Calculated properties

formula & symmetry & case & theory & remark & valence band maximum below the vacuum level [eV] & expt. \\
\hline
(110)-oriented aluminum trichloride surface & C2/m & Cl-terminated, with Cl and Al beneath, from the bulk band edges & r²SCAN+rVV10 & - & 9.02 & - \\
(10-11)-oriented BaAg2S2 surface & P-3m1 & Ag-terminated, with S beneath, from the bulk band edges & HSE06 & - & 4.75 & - \\
(11-20)-oriented La3AuSiS7 surface & P6_3 & terminated by half a layer of Au2Si2S2, with S beneath, from the bulk band edges & HSE06 & - & 6.29 & - \\
(100)-oriented K2Sn2O3 surface & I2_13 & K4O2-terminated, with O beneath, from the bulk band edges & HSE06 & The ionisation energy lies outside the usual range, so it may be wrong & 1.72 & - \\
(010)-oriented Sr5In2P6 surface & Pbam & P-terminated, with Sr, In and P beneath, from the bulk band edges & HSE06 & - & 3.93 & - \\
(100)-oriented ordered MgGeAs1.5P0.5 surface & C2 & terminated by half a layer of As, with MgGe beneath, from the bulk band edges & HSE06 & - & 5.56 & - \\
(10-10)-oriented Na14Mn2O9 surface & P-3 & Na2MnO2-terminated, with NaO beneath, from the bulk band edges & r²SCAN+U & - & 2.90 & - \\
TlNdTe2 & R-3m & (10-14) surface, ending in Te over TlNd, from the bulk band edges & r²SCAN+rVV10 & 4f levels left out & 4.13 & - \\
(110)-oriented Ba(OH)2·H2O surface & Pmc2_1 & terminated by H (out of OH), with O (out of OH), OH and BaH beneath, from the bulk band edges & HSE06 & - & 6.54 & - \\
(20-1)-oriented ordered CuAlTe0.5Se1.5 surface & C2 & Se-terminated, with Al beneath, from the bulk band edges & HSE06 & - & 5.89 & - \\
Ca4PtO6 & R-3c & (11-20) surface, ending in Ca2O2 over Ca, from the bulk band edges & HSE06 & - & 4.82 & - \\
(110)-oriented ordered CuGaTe1.5Se0.5 surface & C2 & Se-terminated, with Ga beneath, from the bulk band edges & r²SCAN+rVV10 & - & 5.02 & - \\
(10-11)-oriented lanthanum trifluoride surface & P-3c1 & F-terminated, with half a layer of F, half a layer of F and La beneath, from the bulk band edges & r²SCAN & - & 8.84 & LaF3 (P-3c1): ionisation energy 11.7 eV (film, ultraviolet photoemission threshold) \\
(110)-oriented Gd11Y5O24 surface & C2 & GdO2-terminated, with O, 2 Y, O, GdO2 and GdO3 beneath, from the bulk band edges & r²SCAN & - & 5.08 & - \\
(10-11)-oriented LaAu3F12 surface & R-3c & F-terminated, with F and F beneath, from the bulk band edges & r²SCAN & - & 9.27 & - \\
(210)-oriented Ca6ZrSe8 surface & Fm-3m & Se-terminated, with 2 Ca (out of Ca2ZrSe2), Se, Ca2Se2 (out of Ca4Se2) and Se beneath, from the bulk band edges & r²SCAN+rVV10 & - & 5.10 & - \\
Cu2InGaTe4 & I-42m & (001) surface, ending in half a plane of Cu over 2 Te, from the bulk band edges & r²SCAN+rVV10 & - & 4.57 & - \\
Pr6RuBr10 & P-1 & (001) surface, ending in Br over Br, Br and Pr, from the bulk band edges & r²SCAN+rVV10 & 4f levels left out & 4.03 & - \\
(110)-oriented cadmium(II) sulfate surface & Cmcm & terminated by half a layer of Cd, with O beneath, from the bulk band edges & HSE06 & - & 7.96 & - \\
(210)-oriented Ca6HfO8 surface & Fm-3m & O-terminated, with Ca4O2 beneath, from the bulk band edges & HSE06 & - & 5.36 & - \\
Mg3NiO4 & Pm-3m & (310) surface, ending in MgNiO2 over Mg2O2, from the bulk band edges & r²SCAN+U & - & 5.54 & - \\
(011)-oriented ZnSnAsP surface & I2_12_12_1 & terminated by half a layer of As, with Zn beneath, from the bulk band edges & HSE06 & - & 4.86 & - \\
(0001)-oriented SrSnTeO6 surface & P312 & terminated by half a layer of Sr, with 3 O beneath, from the bulk band edges & r²SCAN & - & 5.14 & - \\
(100)-oriented Ca5Ge3O11 surface & P-1 & terminated by 2 O, with Ca (out of CaGe), Ge (out of CaGe) and 2 O beneath, from the bulk band edges & HSE06 & - & 7.00 & - \\
TiTa3O6 & R-3 & (11-20) surface, ending in O over O (out of TaO2), TaO (out of TaO2) and TaO, from the bulk band edges & r²SCAN+U & - & 5.15 & - \\
(103)-oriented Sr3V2H2O5 surface & Immm & terminated by half a layer of O, with Sr beneath, from the bulk band edges & HSE06 & - & 4.18 & - \\
(10-10)-oriented BaCa2Te3 surface & P-3m1 & terminated by Ca (out of CaTe), with Te (out of CaTe) and BaTe beneath, from the bulk band edges & HSE06 & - & 3.62 & - \\
Al2SiO5 & Pnnm & (101) surface, ending in O over O and AlSi, from the bulk band edges & r²SCAN & - & 8.05 & - \\
(100)-oriented tantalum dioxide surface & P2_1/c & O-terminated, with Ta beneath, from the bulk band edges & HSE06 & - & 4.70 & - \\
(11-20)-oriented ordered Mg0.8Cd0.2S surface & P3m1 & Mg4CdS5-terminated, with Mg4CdS5 beneath, from the bulk band edges & HSE06 & - & 6.60 & - \\
Mg3Nb2O8 & Cmce & (010) surface, ending in O over MgNb, from the bulk band edges & HSE06 & - & 9.62 & - \\
(001)-oriented Sr3Al2N4 surface & Pnna & terminated by 2 Sr, with Sr beneath, from the bulk band edges & r²SCAN & - & 2.37 & - \\